Simulation summary

## Ge3SSeTe [Cm]
PET-OMAD-S (machine-learned potential) results
cell volume per atom: 23.1 Å^3/atom

## BrIKRb [P4/mmm], +3.6% biaxial strain in (001), no Poisson relaxation
revPBE+D3 results
electron effective mass: 0.41 m₀

## SnPtS2Se2 [P2/m]
r2SCAN+D3(BJ)-ATM results
remark: doubtful: it relaxed to a cell whose proportions differ from the given one's by over 8%
calculated bandgap: 1.12 eV

## ordered Al0.25In0.75As [Cm]
SCAN results
remark: doubtful: it includes the strain energy of another functional's geometry
formation energy per atom: -0.37 eV per atom

## Ge7Ni7PtSi [Cm]
r2SCAN meta-GGA results
cell volume per atom: 13.5 Å^3/atom

## manganese monogermanide [P213], (001) biaxial strain, ε = +0.75%
GGA-PBE results
net magnetic moment μ: 1.01 μB per atom
lab value: unstrained MnGe (cubic B20 (FeSi type), P213): saturation moment per atom 1 μB (ceramic, high-field magnetisation)

## Ba4O10Ti3 [Cmce], uniaxial strain ε = -0.75% along [010]
rigid-ion Morse (force field) results
remark: doubtful
E_strain: 0.492 meV atom⁻¹
uniaxial stress σ (positive in tension): -1.556 GPa

## KSrCO3F [P-6m2], +1.5% uniaxial strain along [0001]
GGA-PBE results
cell volume per atom: 16.8 Å^3/atom
lab value: unstrained KSrCO3F (P-6m2): volume 16.07 Å³/atom (293 K, diffraction)